Simulation summary

orthorhombic indium(II) sulfide in Pnnm by a learned potential, harmonic, on a structure that the potential relaxed and DFT didn't -> wavenumber of the lowest-lying q = 0 optical phonon computed with an ML potential (negative for an unstable mode) 44 1/cm, highest Γ-point phonon frequency without LO-TO splitting (machine-learning potential) 349 1/cm, lowest vibrational wavenumber among modes that double the unit cell (machine-learned force field, negative when imaginary) 30 1/cm, imaginary soft-mode frequency from an ML potential (most negative value, 0 if none) 0 1/cm, maximum phonon frequency (machine-learning potential) 349 1/cm, first moment of the normalised phonon DOS from a machine-learned potential 185 1/cm; vs experiment: highest zone-centre phonon 317.6 cm⁻¹ (single crystal, 300 K, Raman scattering)
orthorhombic Sn5Rh3Y2 in Cmc21 by r2SCAN+rVV10 -> ΔH_f -0.79 eV/atom
CaNiSi3 in Cmmm by r2SCAN -> average energy of a set of vacancies 1.68 eV
tetragonal AlHg2AgS4 in I-42m, compare: mixture by BEEF-vdW against the same mixture relaxed again -> BEEF-vdW decomposition energy ΔE_d (compound minus competing-phase mixture) 30 meV atom⁻¹
orthorhombic AlW3V4 in Pmmm by r2SCAN (remark: the magnetic order is undecided) -> net spin moment 0.00 μB/atom
cubic Re2MoTi in Fm-3m by r2SCAN -> net spin moment 0.00 μB/atom
tetragonal SnCa16Ge15N32 in I-4 by r2SCANh -> net spin moment 0.00 μB/atom
trigonal GaPt2Mg2 in P-3m1 by r2SCAN -> ΔH_f -0.74 eV/atom
aluminium by r2SCAN -> net spin moment 0.00 μB/atom
tetragonal lanthanum oxytelluride in I4/mmm by r2SCAN -> average volume per atom 22.4 A^3/atom; vs experiment: volume 22.26 Å³/atom (diffraction)
Al5Sb3Te3 in Pmm2 by DD-r2SCANH with spin-orbit coupling -> theoretical energy gap 1.69 eV
hexagonal InYEu(11-24) in P63/mmc by r2SCAN -> workfunction 3.09 eV